First-principles data

Formula, Space group, System, Method, Remark, Result, lab value
Al5Ga3PAs7, R3m, at a pressure of 1.5 GPa, PBEsol, -, calculated smallest direct gap 1.183 eV, -
Ca4Ag3Ge, R-3m, -, PBEsol, -, density of states within about 0.2 eV of the Fermi level 0.425 states/eV per atom, -
B7N5P2, R3m, -, SevenNet-0 (machine-learned potential), -, volume 7.5 Å³ per atom, -
GaPt2Mg, Fm-3m, -, HSE06, -, density of states within about 0.2 eV of the Fermi level 0.357 states/eV per atom; mean Fermi velocity 9.833 10⁵ m/s, -
CuAg2FrS2, C2/m, -, PET-MAD-S 1.6 (machine-learned potential), doubtful: it relaxed to a cell whose proportions differ from the given one's by over 8%, formation energy -0.53 eV per atom, -
SrCu2O4, I41/a, +3.6% shear strain between [110] and [001], MS-PBEl, -, calculated band gap 1.02 eV, -
Ta2PtTe6, C2/m, at a pressure of 1 GPa, r2SCAN+D3(BJ), -, longest distance from Te to its first shell of neighbours 2.864 Å; change in volume -2.399 %, -
Ta2Mo3, C2/m, -, r²SCAN, -, density of states within about 0.2 eV of the Fermi level 0.529 states/eV per atom, -
CdNaI3, R-3, -, HSE06, -, calculated band gap 3.29 eV, -
Sn2S3Se, C2/m, -1% biaxial strain in the (001) plane, CHGNet 0.3.0+D3(BJ) (machine-learned potential), -, "energy relative to the unstrained cell 0.616 meV/atom; mean in-plane stress, positive in tension -0.434 GPa", -
Co4Zr3Ge2Si2, Immm, -, MACE-MPA-0 (machine-learned potential), -, bulk modulus 185 GPa, -
AlIn5As4Sb2, Pmm2, lattice parameters set to In5AlP4Sb2 values, MVS, -, calculated band gap 1.35 eV, -
Mg2SeS, P-4m2, -2% uniaxial strain along [100], r²SCAN, -, "energy relative to the unstrained cell 1.764 meV/atom; uniaxial stress, positive in tension -1.157 GPa", -
cubic ZrN, -, -, BEEF-vdW, -, density of states within about 0.4 eV of the Fermi level 0.336 states/eV per atom; shear modulus (Hill average) 147.9 GPa; Young's modulus (Hill average) 369.1 GPa; elastic constant C11 438.2 GPa; elastic constant C12 196.0 GPa; elastic constant C13 100.2 GPa, "shear modulus 159 GPa (NaCl type), Young's modulus 510 GPa (fcc), C11 471 GPa (rock salt), C12 88 GPa (rock salt)"
Zn4MgO5, Immm, +1% equibiaxial strain in (001), MS0, -, calculated smallest direct gap 1.597 eV, "Zn0.8Mg0.2O (alloy, Fm-3m): smallest direct gap 4.73 eV (film, abstract says band gap)"
HgBr2, Cmc2_1, -, optB88-vdW, doubtful: it relaxed to a cell whose proportions differ from the given one's by over 8%, volume 28.4 Å³ per atom, volume 32.73 Å³/atom (diffraction)